With MACE-MPA-0 (machine-learned potential), we obtain for HfCoSi (Pnma) (-2% biaxial strain in the (010) plane) a cell volume per atom of 14.2 Å^3/atom. Calculations on Rb2VCl2Br4 (I4/mmm) (spins 120° spiral) with PBEsol yield a mean nearest-neighbour distance of 2.656 Å. With LDA, we obtain for SeOF2 (Pca21) (remark: doubtful) an electron band mass of 0.72 m0. With OFR2, we obtain for ScTiFe2C (P4/mmm, #123) (cell parameters taken from ScMnFe2C) a net spin moment of 0.00 μ_B/atom. Calculations on Ca2Cd3Cu2 (C2/m, #12) with PET-OMat-S (machine-learned potential) yield a lowest ω_opt(Γ) (< 0 if imaginary) of 65.09 cm⁻¹. Calculations on MgTiSi2O7 (C2, #5) with SevenNet-0 (machine-learned potential) (remark: without LO-TO splitting) yield a highest optical phonon frequency at Γ of 1061 cm⁻¹. With vdW-DF3-opt1, we obtain for C4H8N2O3 (P21, #4) (at a pressure of 1 GPa) a mh* (harmonic average over directions) of 2.358 m0. With r2SCAN, we obtain for stannite-type Cu2HgGeS4 (under biaxial strain of -2% in the (100) plane) a theoretical energy band gap of 0.28 eV. In experiments on unstrained Cu2HgGeS4 (high-temperature orthorhombic, Pmn21), the band gap is 1.6 eV. With MN12-SX, we obtain for ScAgV2O7 (C2, #5) (uniaxially strained by -2.4% along [100]) a theoretical minimum direct energy gap of 3.609 eV. Calculations on BaPdSiGe2 (I4mm, #107) (under biaxial strain of +1.5% in the (001) plane) with v2-sregTM yield an average DOS within approximately ±0.2 eV of the Fermi level of 0.400 states/eV per atom. With HSE12s, we obtain for hcp Li (P63/mmc) an average DOS within approximately ±0.2 eV of the Fermi level of 0.436 states/eV per atom, an average Fermi velocity of 9.071 10⁵ m/s, a Hill shear modulus of 5.58 GPa, a Hill-averaged Young's modulus of 14.67 GPa, an elastic tensor component C11 of 23.12 GPa and an elastic tensor component C12 of 12.77 GPa. In the lab, Li (Im-3m) shows a shear modulus of 4.22 GPa. In the lab, Li (bcc, Im-3m) shows a Young's modulus of 11.5 GPa. Calculations on VAu2 (Cmcm) (-1% biaxial strain in the (001) plane) with PBEsol yield a length of lattice vector a of 8.333 Å, a unit-cell parameter b of 4.731 Å, a c of 4.801 Å, a density ρ of 15.61 g/cm^3, a mean nearest-neighbour distance of 2.718 Å and a smallest first-neighbour distance of vanadium of 2.718 Å. As measured, VAu2 (Cmcm) has a = 8.482, b = 4.81, c = 4.684 Å (diffraction, on the paper's own axes).